{"formula": "LiBaSb", "sg": "Pnma, #62", "xc": "r²SCAN+rVV10", "volume [Å³/atom]": 30.5, "measured": "LiBaSb (P63/mmc): volume 31.22 Å³/atom (293 K, diffraction)"}
{"formula": "MgCu4Sn-type NdMgNi4", "xc": "r²SCAN", "volume [Å³/atom]": 14.4}